compound & symmetry & case & method & remark & result & expt. \\
\hline
Pb$_6$SSe$_2$Te$_3$ & C2, #5 & under biaxial strain of +2.4% in the (100) plane, other dimensions fixed & GFN1-xTB (tight binding) & - & elastic strain energy 14.53 meV atom⁻¹; direction-averaged in-plane stress σ$_{ip}$ (positive for tension) 2.989 GPa & - \\
HfCrCN & P3m1 & - & DFT (PBE) & - & density of states within about 0.2 eV of the Fermi energy 0.436 states/eV per atom; average Fermi velocity 2.971 10⁵ m/s & - \\
ZnSn$_3$O$_4$ & P4/mmm, #123 & - & rev-vdW-DF2 & - & theoretical density 5.982 g/cc; ⟨d$_{NN}$⟩ 2.170 Å; lattice parameter a 3.402 Å; cell parameter along the c axis 11.64 Å; avg. NN distance at the Zn site (2 neighbors) 1.900 Å & - \\
CaMgCl$_4$ & C2/m, #12 & [010] axis strained uniaxially by +2% & PBE+D3(BJ) & - & elastic strain energy 1.450 meV atom⁻¹; uniaxial stress (+ tensile, − compressive) 0.926 GPa & - \\
NiCdZn$_2$O$_4$ & Amm2, #38 & - & DFT (PBE) & - & cell volume per atom 13.9 Å^3/atom & - \\
NbW$_3$Se$_8$ & P$\bar{6}$m2, #187 & - & GFN1-xTB (tight binding) & - & cell volume per atom 18.6 Å^3/atom & - \\
halite (sodium chloride) & - & - & DFT (PBE) & - & cell volume per atom 23.2 Å^3/atom & volume = 22.42 Å³/atom (295 K, diffraction) \\
SnGeTe2 & R3m & +2% biaxial strain in the (0001) plane, other dimensions held & DFT (PBEsol) & - & computed E$_g$ (direct) 0.400 eV & - \\
Nb$_4$CS$_3$ & P3m1, #156 & - & DFT (r2SCAN) & - & density of states within about 0.4 eV of the Fermi energy 0.610 states/eV per atom & - \\
nickel disilicide & I4/mmm, #139 & - & DFT (r2SCAN) & - & ΔH$_f$ 0.11 eV/atom & NiSi2 (Fm-3m): formation enthalpy = -0.325 eV/atom (298 K) \\
CsAgF$_3$ perovskite & - & [110] axis strained uniaxially by +1.5% & DFT (PBE) & - & cell volume per atom 18.9 Å^3/atom & unstrained CsAgF3 (I4/mcm): volume = 17.94 Å³/atom (diffraction) \\
Sr$_3$HfSn$_2$O$_9$ & Cmmm, #65 & P = 2 GPa & DFT (LDA) & - & cell volume per atom 13.0 Å^3/atom & - \\
Zn$_2$GaAl$_3$O$_8$ & R$\bar{3}$m, #166 & - & MACE-MPA-0 (machine-learned potential) & - & ΔH$_f$ -2.56 eV/atom & - \\
Mg$_4$As$_2$BrCl & P2/m, #10 & - & HSE06@PBE & doubtful: the cell's symmetry or starting geometry may have kept it from a lower structure & computed band gap E$_g$ 1.33 eV & - \\
cobalt(II) selenide & Cmcm, #63 & (001)-plane biaxial strain: -2% & RPBE & - & density of states within about 0.4 eV of the Fermi energy 0.948 states/eV per atom & - \\
normal spinel magnesium orthotitanate & - & - & rev-vdW-DF2 & doubtful & m$_h$* (harmonic average over directions) 1.763 m_e & - \\